Calculated properties

Q: What does r2SCAN+rVV10 give for rhombohedral O3TaTl (R3m, #160)?
A: The calculated band gap is 0.9 eV.

Q: What does GGA-PBE give for hexagonal B6Hf2U (P6/mmm, #191)?
A: The calculated band gap is 0.0 eV.

Task: estimate the r2SCAN+U+rVV10 result for monoclinic Cl7Cs3F2Fe2 (Cm, #8).
Answer: calculated band gap 2.3 eV

Q: What does HSE06 give for trigonal Ba2P2STh (P-3m1, #164)?
A: The calculated band gap is 1.2 eV.

Task: estimate the HSE06+D3 result for hexagonal Br3Cl3W2 (P-62m, #189).
Answer: calculated band gap 2.3 eV

Q: What does r2SCAN+D4 give for triclinic Cl5OPS (P1, #1)?
A: The calculated band gap is 2.6 eV.

Q: What does HSE06 give for monoclinic Mn5O8 (C2/m, #12)?
A: The calculated band gap is 2.6 eV.

Task: estimate the HSEsol result for cubic BrClK2 (Fd-3m, #227).
Answer: calculated band gap 5.8 eV

Q: What does GGA-PBE give for orthorhombic AuBeNb5Pt (Fmmm, #69)?
A: The calculated band gap is 0.0 eV.

Task: estimate the r²SCAN result for LaMg3N3 (P63/mmc).
Answer: calculated band gap 1.8 eV

Q: What does HSE06 give for LiAsO3 (C2/c)?
A: The calculated band gap is 5.3 eV.

Q: What does r²SCAN give for tetragonal Bi3In2K (P-421m, #113)?
A: The calculated band gap is 0.0 eV.

Q: What does HSE06 give for rhombohedral AgCl3Ni (R-3, #148)?
A: The calculated band gap is 3.8 eV.

Task: estimate the r²SCAN result for FeGeO3 clinopyroxene (C2/c).
Answer: calculated band gap 0.1 eV

Q: What does HSE06 give for monoclinic Br4In2Zn (P21, #4)?
A: The calculated band gap is 3.3 eV.

Q: What does r²SCAN give for tetragonal B2CCeFe2 (I4/mmm, #139) (without spin polarization)?
A: The calculated band gap is 0.0 eV.

Q: What does HSE06 give for cubic Bi3Zr4 (I-43d, #220)?
A: The calculated band gap is 0.0 eV.

Task: estimate the r2SCANh result for monoclinic LiBO2 (lithium metaborate) (P21, #4).
Answer: calculated band gap 6.9 eV
In experiments on LiBO2 (P21/c), the optical gap is 7.56 eV (vacuum-UV transmission cutoff).

Q: What does r2SCANh give for Cu2TiGa (Fm-3m)?
A: The calculated band gap is 0.0 eV.

Task: estimate the r2SCAN+rVV10 result for rhombohedral AlAs2O6Tl (R3, #146).
Answer: calculated band gap 2.6 eV

Task: estimate the HSE06 result for cubic CsRbSe (F-43m, #216).
Answer: calculated band gap 2.7 eV

Q: What does HSE06 give for monoclinic BiBr (bismuth monobromide) (C2/m, #12)?
A: The calculated band gap is 1.1 eV.

Task: estimate the G0W0 with spin-orbit coupling result for orthorhombic BiF6PbTl (Imm2, #44).
Answer: calculated band gap 5.8 eV

Task: estimate the r²SCAN result for NaV2F6 (P42/mnm).
Answer: calculated band gap 0.0 eV

Q: What does HSE06 give for trigonal Br3I4Nb3Te (P3m1, #156)?
A: The calculated band gap is 1.5 eV.

Q: What does rev-vdW-DF2 give for monoclinic Br4H2S (C2, #5)?
A: The calculated band gap is 1.8 eV.

Q: What does HSE06 give for tetragonal BiBr2O2Sc (P4mm, #99)?
A: The calculated band gap is 3.8 eV.

Q: What does HSE06 give for trigonal Cs2ZrF6 (cesium hexafluorozirconate) (P-3m1, #164)?
A: The calculated band gap is 9.2 eV.

Q: What does GGA-PBE give for trigonal Bi2Br9Rb3 (P-3m1, #164)?
A: The calculated band gap is 2.6 eV.
When Bi2Br9Rb3 (orthorhombic, Pnma) is measured, the band gap is 2.62 eV.

Task: estimate the HSE06 result for tetragonal BeK2O8S2 (P-4, #81).
Answer: calculated band gap 7.0 eV

Q: What does r²SCAN give for tetragonal Lu4O3Zr4 (I4/mmm, #139) (without spin polarization)?
A: The calculated band gap is 0.0 eV.

Task: estimate the r²SCAN result for hexagonal O6Rb2SbTa (P-6m2, #187).
Answer: calculated band gap 3.2 eV